Computed values

Formula, Symmetry, Case, Functional, Remark, Result, experimental value
AgIn4, I4/mmm, -, LDA, -, mean density of states in a window of roughly ±0.2 eV centred on EF 0.414 states/eV per atom, -
S3TeZn4, Cm, -3% biaxial strain in the (001) plane, r²SCAN, -, cell volume per atom 20.9 Å3/atom, -
AlAs2B, R3m, +1.2% uniaxial strain along [1-100], HSE06@PBE, -, calculated minimum direct band gap 1.087 eV, -
C1b AuMnSb, -, -, vdW-DF-cx, not the ground state, mean density of states in a window of roughly ±0.2 eV centred on EF 0.462 states/eV per atom; avg. Fermi velocity vF 4.291 10⁵ m/s; spin polarization near the Fermi level -39.32 %; maximum local spin moment 4.283 μB, ordered moment 4.2 μB (for Mn)
AlPtW6, Pm-3, +1.5% biaxial strain in the (001) plane, GGA-PBE, -, mass per unit volume 16.99 g/cm^3; ⟨dNN⟩ 2.572 angstrom; min. W–1NN distance 2.459 angstrom; maximum first-shell bond length around tungsten 3.111 angstrom; εzz (z normal to the (001) plane) -0.708 %, -
CaSnCl4, P4/nmm, at 2 GPa, GLLB-SC, doubtful, effective mass of electrons 0.77 m0, -
As2In6P3Sb, P31m, +1% biaxial strain in the (0001) plane, GGA-PBE, without LO-TO splitting, ω_max(Γ) 286 1/cm, -
Ge2IrNiPd2, P-4m2, -, GGA-PBEsol, -, calculated Eg 0.00 eV, -
titania, P3_121, -, PET-OMat-S (machine-learned potential), -, cell volume per atom 20.2 Å3/atom, TiO2 (P42/mnm): volume 10.41 Å³/atom (diffraction)
Co5Ir3Si8, Cm, -, GGA-PBE, -, mass per unit volume 8.950 g/cm^3; ⟨dNN⟩ 2.323 angstrom; lattice parameter a 12.38 angstrom; b 6.061 angstrom; c-axis length 5.419 angstrom; lattice parameter β (conventional cell) 90.73 °, -
PdNi6Cu2Sn3, P-3m1, -, PET-OMat-S (machine-learned potential), without LO-TO splitting, ω_max(Γ) 238 1/cm, -
ilmenite-type manganese metagermanate, -, -2.4% uniaxial strain along [0001], HSE06, -, magnetic moment 0.00 μB per atom, -
Si7Sn, Pm, +0.5% biaxial strain in the (001) plane, GFN1-xTB (tight binding), -, cell volume per atom 23.1 Å3/atom, -
β-quartz silicon dioxide, -, +2% biaxial strain in the (0001) plane, HSE06@PBE, -, calculated minimum direct band gap 7.604 eV, "unstrained SiO2 (P42/mnm): optical gap 8.75 eV (single crystal, 290 K, optical absorption threshold)"
Al2BInN4, P3m1, -, HSE06@PBE, -, calculated Eg 2.43 eV, -
triniobium octabromide, R-3m, -, LDA, -, cell volume per atom 24.2 Å3/atom, volume 25.64 Å³/atom (diffraction)
Mo2SSe3, -, "free-standing 2D crystal, +0.75% biaxial strain in its plane", CHGNet 0.3.0 (machine-learned potential), without LO-TO splitting, ω_max(Γ) 354 1/cm, -
PtSeTe, P3m1, at 0.5 GPa, PBE+D3(BJ), without LO-TO splitting, ω_max(Γ) 190 1/cm, -
WReS2Te2, P-6m2, -, r²SCAN, -, mean density of states in a window of roughly ±0.2 eV centred on EF 0.302 states/eV per atom, -
AlGaNi6, P4/mmm, +2% biaxial strain in the (001) plane, PET-OMat-S (machine-learned potential), -, strain-induced change in total energy 4.955 meV atom⁻¹; ⟨σ∥⟩ (tension positive) 3.333 GPa, -
Ge3N8Si3, Cc, -, GGA-PBE, doubtful: it includes the strain energy of another functional's geometry, ΔHf -0.60 eV/atom, -
SnGeS2Te2, Pm, at 1.5 GPa, PBE+D3, -, mean density of states in a window of roughly ±0.2 eV centred on EF 0.375 states/eV per atom, -
GaInNSb, Pm, -, GGA-PBEsol, -, ΔHf 0.06 eV/atom, -
hcp palladium, P6_3/mmc, +6.75% shear strain between [1-100] and [0001], MEAM (force field), -, strain-induced change in total energy 8.396 meV atom⁻¹; shear stress τ 2.728 GPa, -
BiFe2LaO6, R32, -, GGA-PBEsol, -, mass per unit volume 8.239 g/cm^3; ⟨dNN⟩ 2.031 angstrom; lattice parameter a 5.461 angstrom; c-axis length 13.01 angstrom; ⟨d⟩ from the Fe site to its 6 NNs 1.942 angstrom, -
MoSe2Te2W, P3m1, +0.75% biaxial strain in the (0001) plane, r²SCAN, -, effective mass of electrons 0.49 m0, -
Ge6Si5Sn, Cm, -, vdW-DF-cx, doubtful: the gap is so narrow that the bands may be inverted, effective mass of electrons 0.10 m0, -
Ag2ClI, R-3m, -, GFN1-xTB (tight binding), -, directionally averaged hole effective mass (harmonic mean) 0.507 m0; Hill-averaged shear modulus GH 12.32 GPa; E_VRH 34.42 GPa; elastic constant C11 80.03 GPa; elastic constant C12 50.97 GPa, -
CdLaLiP2, Pmmm, -, GGA-PBEsol, -, ΔHf -0.80 eV/atom, -
WNbS3Se, P3m1, -, LDA+SOC, -, mean density of states in a window of roughly ±0.2 eV centred on EF 0.457 states/eV per atom, -
GaInSeTe, Cm, -, RPBE+D3, doubtful: the gap is so narrow that the bands may be inverted, effective mass of electrons 0.07 m0, -
WMo3S6Se2, Pmm2, +2.4% shear strain between [100] and [001], GFN1-xTB (tight binding), doubtful: it relaxed to a cell whose proportions differ from the given one's by over 8%, calculated minimum direct band gap 1.330 eV, -